First-principles data

At the PET-OMAD-S (machine-learned potential) level, VPd2Au intermetallic (space group P4/mmm) (remark: without LO-TO splitting) shows a highest phonon wavenumber at q = 0 (without LO–TO splitting) of 274 cm⁻¹. At the DFT-r2SCAN level, Al5N2P2Sb (space group R3m) (+2.25% uniaxial strain along [11-20]) (remark: without LO-TO splitting) shows a highest phonon wavenumber at q = 0 (without LO–TO splitting) of 724 cm⁻¹. According to rVV10, Sr2AsPS6 (space group R3) (remark: without LO-TO splitting) has a highest phonon wavenumber at q = 0 (without LO–TO splitting) of 545 cm⁻¹. At the PET-MAD-S 1.6 (machine-learned potential) level, PbSi3Ge4 (space group R3m) (remark: without LO-TO splitting) shows a highest phonon wavenumber at q = 0 (without LO–TO splitting) of 398 cm⁻¹. According to DFT-r2SCAN, Si3Ge2Sn (space group I-4m2) (-3.6% uniaxial strain along [001]) (remark: without LO-TO splitting) has a highest phonon wavenumber at q = 0 (without LO–TO splitting) of 465 cm⁻¹. At the PET-OMat-S (machine-learned potential) level, CrB-type yttrium monosilicide (-1.6% uniaxial strain along [100]) (remark: without LO-TO splitting) shows a highest phonon wavenumber at q = 0 (without LO–TO splitting) of 329 cm⁻¹. At the DFT-r2SCAN level, Ca2NI (space group P63/mmc) (+3% biaxial strain in the (10-10) plane) (remark: without LO-TO splitting) shows a highest phonon wavenumber at q = 0 (without LO–TO splitting) of 459 cm⁻¹. At the DFT-PBEsol level, Ti2MoSn intermetallic (space group P4/mmm) (remark: without LO-TO splitting) shows a highest phonon wavenumber at q = 0 (without LO–TO splitting) of 285 cm⁻¹. At the PET-MAD-S 1.6 (machine-learned potential) level, Ca2Cu3 intermetallic (space group P-3m1) (remark: without LO-TO splitting) shows a highest phonon wavenumber at q = 0 (without LO–TO splitting) of 239 cm⁻¹. At the vdW-DF3-opt1 level, Sr2PtH4 (strontium platinum hydride) (space group I4/mmm) (+1% biaxial strain in the (001) plane) (remark: without LO-TO splitting) shows a highest phonon wavenumber at q = 0 (without LO–TO splitting) of 1990 cm⁻¹. According to DFT-PBEsol, GaGeO3 (space group P-31m) (-3.6% uniaxial strain along [11-20]) (remark: without LO-TO splitting) has a highest phonon wavenumber at q = 0 (without LO–TO splitting) of 783 cm⁻¹. According to DFT-HSE06, iron monoboride (space group Cmcm) (-1.2% biaxial strain in the (001) plane) (remark: doubtful; without LO-TO splitting) has a highest phonon wavenumber at q = 0 (without LO–TO splitting) of 829 cm⁻¹. According to DFT-HSE06, chalcopyrite magnesium silicon arsenide (space group I-42d) (remark: without LO-TO splitting) has a highest phonon wavenumber at q = 0 (without LO–TO splitting) of 402 cm⁻¹. According to DFT-r2SCAN, InGaAl2P4 (indium gallium aluminum phosphide) (space group Cm) (remark: without LO-TO splitting) has a highest phonon wavenumber at q = 0 (without LO–TO splitting) of 445 cm⁻¹. According to DFT-PBEsol, purple gold (AuAl2) (+2.4% biaxial strain in the (001) plane, other dimensions held) (remark: without LO-TO splitting) has a highest phonon wavenumber at q = 0 (without LO–TO splitting) of 252 cm⁻¹. At the r²SCAN+D3(BJ) level, rhombohedral molybdenum disulfide (-2% uniaxial strain along [1-100]) (remark: without LO-TO splitting) shows a highest phonon wavenumber at q = 0 (without LO–TO splitting) of 475 cm⁻¹. In experiments on unstrained MoS2 (P63/mmc), the highest zone-centre phonon is 470 cm⁻¹ (300 K, infrared reflectivity). According to DFT-r2SCAN, Al4S4TeSe (space group Imm2) (remark: without LO-TO splitting) has a highest phonon wavenumber at q = 0 (without LO–TO splitting) of 494 cm⁻¹. At the DFT-r2SCAN level, MoC (space group Cmcm) (remark: without LO-TO splitting) shows a highest phonon wavenumber at q = 0 (without LO–TO splitting) of 533 cm⁻¹. At the CHGNet 0.3.0 (machine-learned potential) level, VPt3 intermetallic (space group Pm-3m) (-1.5% uniaxial strain along [001]) (remark: without LO-TO splitting) shows a highest phonon wavenumber at q = 0 (without LO–TO splitting) of 147 cm⁻¹. At the HISS level, τ-manganese aluminum (space group P4/mmm) (+0.5% uniaxial strain along [100]) (remark: doubtful; without LO-TO splitting) shows a highest phonon wavenumber at q = 0 (without LO–TO splitting) of 269 cm⁻¹. According to DFT-PBEsol, Ti2MnIr2CuGa2 (space group P-4m2) (remark: without LO-TO splitting) has a highest phonon wavenumber at q = 0 (without LO–TO splitting) of 309 cm⁻¹. At the HSE06+D3(BJ) level, ScAs3Te6 (space group R3m) (remark: without LO-TO splitting) shows a highest phonon wavenumber at q = 0 (without LO–TO splitting) of 276 cm⁻¹. According to rev-vdW-DF2, WPt2 intermetallic (space group Immm) (at 8 GPa) (remark: without LO-TO splitting) has a highest phonon wavenumber at q = 0 (without LO–TO splitting) of 198 cm⁻¹. At the PET-MAD-S 1.6 (machine-learned potential) level, CsPbBiF6 (cesium lead bismuth fluoride) (space group P312) (remark: without LO-TO splitting) shows a highest phonon wavenumber at q = 0 (without LO–TO splitting) of 417 cm⁻¹. At the PET-MAD-S 1.6 (machine-learned potential) level, Ag2HgSnS3Te (space group Cm) (remark: without LO-TO splitting) shows a highest phonon wavenumber at q = 0 (without LO–TO splitting) of 322 cm⁻¹. At the SevenNet-l3i5 (machine-learned potential) level, LiRuCl6 (lithium ruthenium chloride) (space group R-3) (remark: not the ground state; without LO-TO splitting) shows a highest phonon wavenumber at q = 0 (without LO–TO splitting) of 314 cm⁻¹. At the MACE-MPA-0 (machine-learned potential) level, CoNi3Mn2 (space group P3m1) (remark: without LO-TO splitting) shows a highest phonon wavenumber at q = 0 (without LO–TO splitting) of 280 cm⁻¹. According to PET-OMAD-S+D3(BJ) (machine-learned potential), thionyl fluoride (space group Pca21) (remark: without LO-TO splitting) has a highest phonon wavenumber at q = 0 (without LO–TO splitting) of 1247 cm⁻¹. According to DFT (LDA), IrPtSn4 intermetallic (space group P4/mmm) (+1.6% biaxial strain in the (001) plane) (remark: without LO-TO splitting) has a highest phonon wavenumber at q = 0 (without LO–TO splitting) of 194 cm⁻¹. At the DFT-PBEsol level, GeSi5N8 (space group F-43m) (at 4 GPa) (remark: without LO-TO splitting) shows a highest phonon wavenumber at q = 0 (without LO–TO splitting) of 979 cm⁻¹. At the N12 level, ZrAlZn intermetallic (space group I4mm) (remark: without LO-TO splitting) shows a highest phonon wavenumber at q = 0 (without LO–TO splitting) of 262 cm⁻¹. At the DFT-HSE06 level, IrGe2 (iridium germanide) (space group I4/mcm) (remark: without LO-TO splitting) shows a highest phonon wavenumber at q = 0 (without LO–TO splitting) of 277 cm⁻¹.